[PBEsol] CoMoSi4 (cobalt molybdenum silicide) (#65): average volume per atom = 13 A^3/atom
[PBEsol] Cu6In3Sc2GaO12 (P-31m): average volume per atom = 13 A^3/atom
[PBEsol] YNiRh4 (Cmmm): average volume per atom = 16 A^3/atom
[SevenNet-l3i5 (machine-learned potential)] TiS (P63/mmc): average volume per atom = 15 A^3/atom; vs expt.: volume = 15.18 Å³/atom (diffraction)
[PBE] PbGeSi4 (#156): average volume per atom = 24 A^3/atom
[SevenNet-l3i5+D3(BJ) (machine-learned potential)] YSc2Al2N5 (yttrium scandium aluminum nitride) (#71): average volume per atom = 11 A^3/atom
[PET-OMat-S (machine-learned potential)] AlCu intermetallic (#123): average volume per atom = 13 A^3/atom; vs expt.: AlCu (C2/m): volume = 14.03 Å³/atom (diffraction)
[BLYP] In2Al2P2AsSb (#25): average volume per atom = 28 A^3/atom
[PET-OMAD-S (machine-learned potential)] PdTeSe (#198): average volume per atom = 21 A^3/atom
[r2SCAN] BiNa2SbO6 (#146): average volume per atom = 14 A^3/atom
[MACE-MPA-0 (machine-learned potential)] Sc4Al3Cu intermetallic (#229): average volume per atom = 19 A^3/atom
[PET-OMat-S (machine-learned potential)] Mg3Al3Cd intermetallic (#8): average volume per atom = 20 A^3/atom